Simulation summary

[optPBE-vdW] stannite-type copper zinc tin sulphide, point defect Pt_Sn, 1 in 4 (remark: doubtful: it includes the strain energy of another functional's geometry): substitution energy = 1.68 eV
[PBEsol] Mn₃B₂ (101) [P4/mbm], 3.8 Å film (remark: doubtful): density of states within about 0.2 eV of the Fermi level = 0.825 states/eV per atom, spin polarisation near the Fermi level = -6.38 %, largest spin moment on one atom = 2.969 μB
[HSE06+D3(BJ)] CrS2 [R3m]: calculated widest gap near the Fermi level = 0.914 eV, calculated gap between filled and empty levels = 0.914 eV
[r2SCAN+rVV10] MgLaPd₂Al (100) [P4/nmm], 8.5 Å film: work function = 3.69 eV
[HISS+SOC] Cs2TiF6 [Fm-3m], (110) surface, 6.4 Å film: electron affinity = 2.14 eV
[vdW-DF-cx] Cu₂SiS₂Se (010) [Imm2], 11.0 Å film: calculated smallest direct gap = 0.554 eV
[r2SCAN+D3(BJ)] K₂CaSnO₄ [P2/m], point defect K_Ca×, 32-atom cell: net spin moment of the cell = 1 μB, largest spin moment on one atom = 0.175 μB
[r2SCAN] In₂GaAs₂Sb [I4̄m2]: formation energy = -0.30 eV per atom
[PBEsol] Lu₃NbO₇ [Cmcm]: hole mass (harmonic mean over directions) = 3.420 m_e
[vdW-DF2] Mg2OsRuO8 [P2]: magnetic moment = 0.15 μB per atom
[PET-OMAD-S (machine-learned potential)] Pb₂O₃ (dilead trioxide) [R3̄], (112̄0) face, 8.6 Å film: surface energy = 0.61 J/m²
[PBEsol] YVO4 [I41/amd]: elastic constant C44 = 45.87 GPa, Poisson's ratio (Hill average) = 0.337, longitudinal speed of sound in a polycrystal = 6.925 km/s, transverse speed of sound in a polycrystal = 3.437 km/s, elastic Debye temperature = 486.6 K; vs experimental value: C44 = 48.3 GPa; YVO4 (I41/amd): Poisson's ratio = 0.33 (single crystal, Nd-doped)
[HSE12] V₂Pt (110) [I4/mmm], 9.3 Å film (remark: doubtful: it includes the strain energy of another functional's geometry): surface energy = 2.82 J/m²
[HSE06] Sc₂Ir [Fd3̄m], point defect Co_Ir, 1 in 8: substitution energy = 2.63 eV
[r2SCAN] BaPbHf₂O₆ [Amm2]: calculated widest gap near the Fermi level = 4.220 eV, calculated gap between filled and empty levels = 4.220 eV
[r2SCAN] K2AgNiBr6 [R-3]: magnetic moment = 0.10 μB per atom